HSE06 hybrid DFT predicts that MgTi<sub>5</sub>Sb<sub>2</sub>O<sub>16</sub> (space group Cmmm, no. 65) has a calculated E<sub>g</sub> (direct) of 3.48 eV.
HSE06 hybrid DFT predicts that Tl6TeO12 (space group R-3) has a calculated E<sub>g</sub> (direct) of 0.81 eV.
HSE06 hybrid DFT predicts that SbB<sub>3</sub>O<sub>6</sub> (space group C2, no. 5) has a calculated E<sub>g</sub> (direct) of 5.80 eV, a mass per unit volume of 3.66 g/cm3 and a signed distance to the hull of all other phases (positive above) of -33 meV per atom.
As measured, TiO2 (anatase, I41/amd) has a smallest direct gap of 3.98 eV (experiment quoted from earlier work). HSE06 hybrid DFT predicts that TiO2-II (space group Pbcn) has a calculated E<sub>g</sub> (direct) of 4.25 eV.